First-principles data

Task: estimate the r²SCAN result for orthorhombic MoSi (Pnma) (NM calculation).
Answer: mean atomic volume 14.0 A^3/atom

Q: What does r²SCAN give for corundum-type dititanium trioxide?
A: The mean atomic volume is 10.3 A^3/atom.
Measurements on Ti2O3 (R-3c) find a volume of 10.53 Å³/atom (diffraction).